{"compound": "RbSeO2F", "space_group": "No. 11", "system": "-1.6% biaxial strain in the (001) plane", "method": "HSE06", "a-axis lattice constant [Å]": 4.584, "unit-cell edge length b [Å]": 6.229, "unit-cell parameter c [Å]": 7.644, "density [g/cc]": 3.432, "nearest-neighbor distance averaged over all atoms [Å]": 1.940, "distance from fluorine to the closest atom in its first coordination shell [Å]": 1.862}
{"compound": "Fr3KBr4", "space_group": "Cmmm", "system": "-1.5% uniaxial strain along [010]", "method": "HSE06", "a-axis lattice constant [Å]": 10.38, "unit-cell edge length b [Å]": 14.39, "unit-cell parameter c [Å]": 5.170, "density [g/cc]": 4.420, "nearest-neighbor distance averaged over all atoms [Å]": 3.542, "distance from potassium to the closest atom in its first coordination shell [Å]": 3.434}
{"compound": "CaS2C2O6F6", "space_group": "No. 148", "system": "-2.4% biaxial strain in the (0001) plane", "lab value": "unstrained CaS2C2O6F6 (R-3): a = 5.605 Å (synchrotron X-ray powder diffraction)", "method": "r²SCAN+D3(BJ)", "remark": "doubtful: the pseudopotential, basis or grid may have caused an error", "a-axis lattice constant [Å]": 5.114, "unit-cell parameter c [Å]": 31.59, "density [g/cc]": 2.355}
{"compound": "MnB", "space_group": "No. 141", "system": "at 10 GPa", "lab value": "MnB (Pnma) at ambient pressure: density = 6.2 g/cm³ (288 K)", "method": "r2SCAN", "a-axis lattice constant [Å]": 2.925, "unit-cell parameter c [Å]": 15.15, "density [g/cc]": 6.740, "nearest-neighbor distance averaged over all atoms [Å]": 1.971, "mean Mn-site bond distance (CN = 7) [Å]": 2.160}
{"compound": "Cu2HgSiSeS2Te", "space_group": "No. 8", "method": "r2SCAN", "a-axis lattice constant [Å]": 8.146, "unit-cell edge length b [Å]": 8.091, "unit-cell parameter c [Å]": 6.683, "density [g/cc]": 5.862, "nearest-neighbor distance averaged over all atoms [Å]": 2.316, "interaxial angle β in the conventional cell [degrees]": 126.3}
{"compound": "Co10NiPtAl4", "space_group": "No. 44", "system": "-1.5% uniaxial strain along [100]", "method": "PBEsol", "a-axis lattice constant [Å]": 4.941, "unit-cell edge length b [Å]": 8.175, "unit-cell parameter c [Å]": 8.910, "density [g/cc]": 8.777, "nearest-neighbor distance averaged over all atoms [Å]": 2.429, "distance from nickel to the closest atom in its first coordination shell [Å]": 2.449}
{"compound": "anti-ThCr2Si2-type Gd2BiO2", "lab value": "a = 3.918 Å (powder)", "method": "PBEsol", "a-axis lattice constant [Å]": 3.871, "unit-cell parameter c [Å]": 13.49, "density [g/cc]": 9.127, "nearest-neighbor distance averaged over all atoms [Å]": 2.502, "distance from oxygen to the closest atom in its first coordination shell [Å]": 2.243, "longest O–neighbour distance in the first coordination sphere [Å]": 2.243}
{"compound": "SrSnZr2O6", "space_group": "No. 146", "system": "at 4 GPa", "method": "r2SCAN", "a-axis lattice constant [Å]": 5.715, "unit-cell parameter c [Å]": 14.95, "density [g/cc]": 5.710, "nearest-neighbor distance averaged over all atoms [Å]": 2.120}
{"compound": "TiVMo2O6", "space_group": "No. 146", "system": "+1% uniaxial strain along [0001]", "method": "r2SCAN", "a-axis lattice constant [Å]": 4.876, "unit-cell parameter c [Å]": 15.30, "density [g/cc]": 6.115, "nearest-neighbor distance averaged over all atoms [Å]": 2.004, "distance from titanium to the closest atom in its first coordination shell [Å]": 1.968, "longest Ti–neighbour distance in the first coordination sphere [Å]": 2.109}
{"compound": "PdNb2S6", "space_group": "No. 12", "system": "+2.4% biaxial strain in the (010) plane", "method": "r²SCAN+D3(BJ)", "a-axis lattice constant [Å]": 12.09, "unit-cell edge length b [Å]": 3.258, "unit-cell parameter c [Å]": 10.18, "density [g/cc]": 4.450, "nearest-neighbor distance averaged over all atoms [Å]": 2.411, "distance from palladium to the closest atom in its first coordination shell [Å]": 2.344}
{"compound": "Ga2AlP3", "space_group": "Cm", "system": "at 4 GPa", "method": "r2SCAN", "a-axis lattice constant [Å]": 14.13, "unit-cell edge length b [Å]": 3.796, "unit-cell parameter c [Å]": 9.075, "density [g/cc]": 3.679, "nearest-neighbor distance averaged over all atoms [Å]": 2.328, "distance from phosphorus to the closest atom in its first coordination shell [Å]": 2.325}
{"compound": "AuCl3", "space_group": "P21/c", "system": "+0.75% biaxial strain in the (001) plane", "lab value": "AuCl3 (P21/c): a = 6.57, b = 11.04, c = 6.44 Å (X-ray cell quoted from Acta Cryst. 11, on the paper's own axes); unstrained AuCl3 (monoclinic, P21/c): density = 4.7 g/cm³ (298 K)", "method": "r²SCAN+D3(BJ)", "a-axis lattice constant [Å]": 6.523, "unit-cell parameter c [Å]": 6.328, "density [g/cc]": 4.824, "nearest-neighbor distance averaged over all atoms [Å]": 2.283, "distance from chlorine to the closest atom in its first coordination shell [Å]": 2.258, "longest Cl–neighbour distance in the first coordination sphere [Å]": 2.356}